First-principles data

With GGA-PBEsol, we obtain for HfZrO4 (space group I4_1/a, tetragonal) (+4.5% equibiaxial strain in (001)) an atomic volume of 11.8 A^3/atom.
Calculations on cinnabar HgTe (+2.25% equibiaxial strain in (0001)) with GGA-PBEsol yield a strain perpendicular to the (0001) plane of -1.977 %.
Calculations on Hf3MoSi4 (space group Pm, monoclinic) with PET-OMat-S (machine-learned potential) yield an atomic volume of 16.3 A^3/atom.
Calculations on InGaTe2 (space group I222, orthorhombic) with PET-MAD-S 1.6 (machine-learned potential) (remark: without LO-TO splitting) yield a highest-frequency Γ mode without LO–TO splitting of 209 1/cm.
With HSE, we obtain for LaTiSbO6 (space group P312, trigonal) a computed Eg (direct) of 4.607 eV.
Calculations on Hf5SnN6 (space group C2/m, monoclinic) with PET-OMat-S (machine-learned potential) yield an isotropic shear modulus μ (Hill approximation) of 90.24 GPa, a modulus of elasticity (Hill average) of 237.1 GPa, a Poisson's ratio (Voigt–Reuss–Hill average) of 0.313, a vL (polycrystal) of 5.208 km s⁻¹, a shear sound speed (polycrystalline) of 2.715 km s⁻¹ and a Debye characteristic temperature from elastic data of 391.0 K.
With GGA-PBEsol, we obtain for YNi4B (space group P6/mmm, hexagonal) a density of states N(E) averaged over approximately EF ± 0.4 eV of 0.587 states/eV per atom.
With GGA-PBE, we obtain for In2Al2As2SbP (space group P1) (P1 order with 56% unlike pairs) a total energy with respect to the Pm-ordered phase of -1.792 meV/atom.
With RPBE, we obtain for CsPbF2I (space group Pmmm, orthorhombic) an atomic volume of 34.3 A^3/atom.
With SevenNet-0 (machine-learned potential), we obtain for MnBi (space group P6_3/mmc, hexagonal) an atomic volume of 23.2 A^3/atom. Measurements on MnBi (P63/mmc) find a volume of 24.50 Å³/atom (diffraction).
With GGA-PBEsol, we obtain for β-Zr2N2S a crystallographic density Dx of 5.655 g/cm3 and a lattice constant a of 3.596 Å. In experiments on it, a = 3.611, c = 12.818 Å (diffraction).
With HSE06@PBE, we obtain for HgInGaTe4 (space group I-4, tetragonal) a computed band gap Eg of 1.18 eV.
With SevenNet-0+D3(BJ) (machine-learned potential), we obtain for InGaS2 (space group P-6m2) an isotropic shear modulus μ (Hill approximation) of 17.16 GPa, a modulus of elasticity (Hill average) of 44.59 GPa, a C11 of 82.13 GPa, a C12 of 34.51 GPa, a C13 of 15.39 GPa and a C33 of 53.04 GPa.
Calculations on AlSb (space group F-43m) (-2.4% uniaxial strain along [110]) with PBE+D3(BJ) yield an atomic volume of 28.8 A^3/atom. Experimentally, unstrained AlSb (F-43m) has a volume of 28.86 Å³/atom (diffraction).
With PET-OMat-S (machine-learned potential), we obtain for TaSiC2 (space group P3m1, trigonal) (ordered P3m1 structure with 38% unlike-atom pairs) a bulk modulus B of 191 GPa.
With PBE0@PBE, we obtain for Cd2ZnSe3 (space group I-4m2, tetragonal) (-3% biaxial strain parallel to (001), zero out-of-plane strain) a computed band gap Eg of 2.31 eV. In experiments on unstrained Cd2ZnSe3 (alloy, P63mc), the band gap is 1.99 eV (295 K, photoluminescence).